Simulation summary

PET-OMat-S (machine-learned potential) gives Zr4Ir7Ge6 in Im-3m, #229 a shear modulus (Hill average) of 93.00 GPa, a Young's modulus (Hill average) of 240.5 GPa, an elastic constant C11 of 309.1 GPa, an elastic constant C12 of 136.1 GPa, an elastic constant C44 of 97.58 GPa and a Poisson's ratio (Hill average) of 0.293.
r2SCAN meta-GGA predicts that ordered GaSb0.5As0.5 in Imm2, #44 (remark: doubtful: a label or description may not fit the structure that was computed) has an energy relative to the Cmmm order of 17.79 meV/atom.
PET-OMAD-S (machine-learned potential) gives Ga4NPAs2 in P3m1, #156 a formation energy of -0.19 eV per atom.
r2SCAN meta-GGA predicts that NiWSb2 in P63/mmc, #194 has a volume of 18.7 Å³ per atom.
HSE06+D3(BJ) predicts that tantalum(IV) selenide in Fmm2, #42 (biaxial ε∥ = -2%, (010) plane) has a density of states within about 0.2 eV of the Fermi level of 0.629 states/eV per atom, a mean Fermi velocity of 3.456 10⁵ m/s, an energy relative to the unstrained cell of 13.05 meV/atom and a mean in-plane stress, positive in tension of -5.157 GPa.
HSE06+D3(BJ) gives C5H4I2OS2 in C2/c, #15 a bulk modulus of 12 GPa.
r2SCAN meta-GGA gives LaSb in F-43m a volume of 48.1 Å³ per atom. Experiment gives LaSb (Fm-3m) a volume of 34.17 Å³/atom (diffraction).
DFT (PBEsol) gives In4Hf2GeO12 in P1 a theoretical band gap of 2.27 eV.